Computed values

Compound & Symmetry & experiment & Theory & Volume [Å³ per atom] \\
\hline
RhAu3Zn4 & P4/mmm & - & r2SCAN & 15.0 \\
Cr$_{2}$MgO$_{10}$P$_{2}$ & P$\bar{1}$ & - & r2SCAN+U & 10.8 \\
Tl3Re2OCl10 & I4/mmm & - & r2SCAN+rVV10 & 26.0 \\
NpO$_{6}$Y$_{2}$ & Immm & - & r2SCAN+U & 12.5 \\
Ni$_{2}$SnZr & Fm$\bar{3}$m & volume 15.45 Å³/atom (diffraction) & r2SCAN & 15.4 \\
V4MoCr5 & P4/mmm & - & r2SCAN & 12.9 \\
Ta2MoB2 & P4/mbm & - & r2SCAN & 12.1 \\
BiCl$_{4}$Rb & C2/c & - & r2SCAN+rVV10 & 34.1 \\
AgF$_{8}$Na$_{2}$Pb & Cmmm & - & r2SCAN & 14.9 \\
I$_{3}$PZn$_{3}$ & Pm & - & r2SCAN+rVV10 & 29.2 \\
CaTe$_{4}$Y$_{2}$ & Imma & - & r2SCAN+rVV10 & 34.1 \\
WP5O15 & P21/m & - & r2SCAN+U+rVV10 & 13.8 \\
C$_{4}$H$_{6}$CuO$_{6}$ & P2$_{1}$/c & volume 9.58 Å³/atom (150 K, diffraction) & r2SCAN+rVV10 & 8.9 \\
Ag3PtRh3O8 & C2/m & - & r2SCAN & 13.6 \\
F$_{5}$O$_{2}$Zn$_{2}$ & Cmmm & - & r2SCAN & 11.4 \\
BaCaGeS4 & P21/m, No. 11 & - & r2SCAN+rVV10 & 25.1 \\